First-principles data

| Compound | Space group | Case | Functional | Result | measured |
|---|---|---|---|---|---|
| In2TeSe2 | I41md | - | r²SCAN+rVV10 | energy of formation -0.58 eV/atom | - |
| CuMn₂InTe₄ | I4̄2m | - | DFT (r2SCAN) | theoretical band gap 1.21 eV | - |
| Rb₂NaCeI₆ | Fm3̄m | - | r²SCAN+U | energy of formation -1.65 eV/atom | - |
| B2 TiCo | - | spin polarisation off | DFT (r2SCAN) | theoretical band gap 0.00 eV | TiCo (Pm-3m): band gap = 0 eV (a metal, no gap) |
| AgSbS₂ | Fd3̄m | - | hybrid DFT (HSE06) | theoretical least direct gap 1.73 eV; density 5.68 g/cm³; energy above competing phases 95 meV/atom | AgSbS2 (miargyrite, C2/c): density = 5.25 g/cm³; AgSbS2 (miargyrite, monoclinic, Cc): band gap = 1.72 eV (powder, diffuse reflectance spectroscopy) |
| Na₂OsTaO₆ | P2₁/c | - | r²SCAN+rVV10 | largest atomic moment 1.22 μB; magnetisation 0.00 T; size of the spin polarisation at Fermi level 0.0 %; lead of parallel spins over the best other order -168 meV per magnetic atom | - |
| MnV(BO3)2 | P-1 | - | r²SCAN+rVV10 | volume 8.9 Å³/atom | - |
| Mn₂PtGe | P4/mmm | - | DFT (r2SCAN) | density 10.61 g/cm³; cohesive energy 4.43 eV/atom; states at Fermi level 0.439 per eV per atom | - |